Compound	Symmetry	System	Functional	Result	measured
CuCrSe2	R3m	-	DFT (r2SCAN)	net spin moment 0.0 Bohr magnetons per atom	-
Na3PO2S2	P2_1/c, monoclinic	gap: G0W0	the Bethe-Salpeter equation (on r2SCAN's bands)	E_b^BSE (lowest singlet exciton) 1.354 eV; energy spacing from the lowest singlet exciton (S_1) to the first nondark one 2 meV; singlet–triplet energy gap ΔE_ST 548.9 meV	-
LuCI	P21/c	-	r2SCAN+rVV10	density 7.43 g/cm3; energy relative to the most stable decomposition products 14 meV atom⁻¹; E_coh 5.55 eV/atom; electronic DOS g(E_F) 0.10 per eV per atom	-
CsNb(PO4)2	C2/c, monoclinic	-	DFT (r2SCAN)	net spin moment 0.0 Bohr magnetons per atom	-
ScZr2Sn	Cmcm, orthorhombic	-	DFT (r2SCAN)	calculated band gap 0.0 eV	-
Ru3Be	Cmcm	-	DFT (r2SCAN)	density 10.79 g/cm3; E_coh 5.73 eV/atom; electronic DOS g(E_F) 0.673 per eV per atom	-
Li6TlGe	P4/mmm, tetragonal	-	DFT (r2SCAN)	logarithmic average phonon frequency ω_log in r2SCAN 10.4 meV; London magnetic penetration depth of the defect-free crystal from r2SCAN 47 nm; clean-limit coherence length (r2SCAN) 248 nm; spread of SC gap Δ(k) over the FS, r2SCAN 47 %; r2SCAN product λ⟨ω²⟩ of EPC constant and mean square phonon frequency 308 meV²; μ₀H_c(0 K) 22 mT	-
rock-salt YbSe	Fm-3m	-	r2SCAN+rVV10	heat of formation -2.3 eV/atom	formation enthalpy = -443.9 kJ/mol (298 K)
Li3NiSi	R3m, rhombohedral	-	DFT-PBEsol	density 2.85 g/cm3; electronic DOS g(E_F) 0.22 per eV per atom	-
PON	Cc	-	DFT (r2SCAN)	V/N 13 Å^3/atom	-
Li5Ir2AlSi2	R3m	-	DFT (r2SCAN)	heat of formation -0.5 eV/atom	-
HBO2	P2_1, monoclinic	-	hybrid DFT (HSE06)	calculated band gap 9.3 eV	-
zinc-blende InSb	F-43m	-	DFT (r2SCAN)	heat of formation -0.2 eV/atom	formation enthalpy = -30.5 kJ/mol, or -0.158 eV/atom
Th2Al2B9	I4/mmm, tetragonal	-	DFT (r2SCAN)	width of the hyperbolic energy window 0.00 eV; CIELAB chroma 7; L* value 72; CIELAB red–green component 3; b* 6; lowest plasma energy ħω_p over all polarisations 3.29 eV	-
LuMnB2	Pnma, orthorhombic	-	DFT (r2SCAN)	density 9.06 g/cm3; electronic DOS g(E_F) 0.28 per eV per atom	-
Li2BiInS4	P2/c, monoclinic	-	DFT (r2SCAN)	V/N 20 Å^3/atom	-
Li2CaGa2	I4/mmm, tetragonal	-	DFT-PBE	heat of formation -0.3 eV/atom	-
TiBe5	P6/mmm, hexagonal	-	DFT-PBEsol	logarithmic average phonon frequency ω_log 35.0 meV; clean-limit London penetration depth 70 nm; clean-limit coherence length 2221 nm; twice the first moment of the Eliashberg function α²F(ω) 736 meV²	-
BeBr2	Ibam, orthorhombic	-	G0W0 with spin-orbit coupling	calculated band gap 8.0 eV	-
LuIrB	P-62m	-	a learned potential, which relaxed it where DFT didn't	V (MLIP-relaxed) 14.04 Å^3/atom; ML-potential formation energy at its own relaxed geometry -0.660 eV/atom; MLIP E_hull (MLIP-relaxed structure) 186 meV atom⁻¹	-
Ba2SrCa	Fm-3m	-	DFT (r2SCAN)	net spin moment 0.0 Bohr magnetons per atom	-
LuScW2N6	R3, rhombohedral	-	hybrid DFT (HSE06)	calculated band gap 2.4 eV	-
LiMg2Ga3	P-3m1, trigonal	-	DFT (r2SCAN)	heat of formation -0.1 eV/atom	-
CuCl	Fm-3m	-	DFT (r2SCAN)	clamped-ion dielectric permittivity ε(∞) 5.87; lowest optic-mode frequency ω_opt,min 40 cm-1; highest Γ-point phonon frequency including LO–TO splitting 152 cm-1; frequency of Cu vibrating in phase with its periodic images 56 cm-1	CuCl (F-43m): electronic permittivity = 3.7